DFT results

According to evGW0, Ca2CdSb2 (No. 62) has a computed energy band gap of 0.9 eV. At the HSE06 level, GeSiO4 (I-4) shows a computed energy band gap of 6.8 eV. According to DD-RSH-CAM with spin-orbit coupling, BiGaTeO6 (P312) has a computed energy band gap of 3.9 eV. In the lab, BiGaTeO6 (P312) shows a band gap of 3.49 eV (298 K, UV-vis diffuse reflectance). At the G0W0 with spin-orbit coupling level, AgCd2AlSe4 (I-42m) shows a computed energy band gap of 2.0 eV. At the DD-r2SCANH with spin-orbit coupling level, GeTeS (No. 14) shows a computed energy band gap of 1.6 eV. At the r²SCAN level, Ti4NbN4 (No. 87) shows a computed energy band gap of 0.0 eV. According to HSE06, ZnAl2GeN4 (No. 31) has a computed energy band gap of 4.4 eV. According to HSE06, chalcopyrite AgGaS2 has a computed energy band gap of 2.2 eV. In experiments on it, the band gap is 2.69 eV (chalcopyrite, 300 K, direct). According to DD-r2SCANH with spin-orbit coupling, ordered Sr0.25Ca0.75O (No. 166) has a computed energy band gap of 6.4 eV. At the HSE06 level, NbO2I (No. 62) shows a computed energy band gap of 1.7 eV. At the HSE06 level, fresnoite (Ba2TiSi2O8) shows a computed energy band gap of 5.8 eV. At the r2SCAN+rVV10 level, SrBiO2I (Cmcm) shows a computed energy band gap of 3.2 eV.